DFT results

We ran G0W0 with spin-orbit coupling on Br6 Pb1 Pt1 (C2/c) and found that its calculated band gap is 2.8 eV.
We ran hybrid DFT (HSE06) on A-type yttrium oxide and found that its calculated band gap is 5.8 eV. When Y2O3 (Ia-3) is measured, the band gap is 5.8 eV.
When Nb1 Ta2 Te6 (C2/m) is calculated with r²SCAN+D4, the calculated band gap is 0.0 eV.
We ran DD-r²SCANH with spin-orbit coupling on GeSe2 (germanium diselenide) (Fdd2) and found that its calculated band gap is 2.8 eV. Measurements on GeSe2 (P21/c) find a band gap of 2.74 eV (at an unstated temperature).
We ran hybrid DFT (HSE06) on MgCdSeS (Pmn21) and found that its calculated band gap is 2.4 eV.
When Ag1 La1 Pb1 (P6_3mc) is calculated with DFT (r2SCAN), the calculated band gap is 0.0 eV.
When Cr4 Nb2 Si5 (Ibam) is calculated with DFT (r2SCAN), the calculated band gap is 0.0 eV.
When clinopyroxene NaInGe2O6 is calculated with hybrid DFT (HSE06), the calculated band gap is 4.4 eV.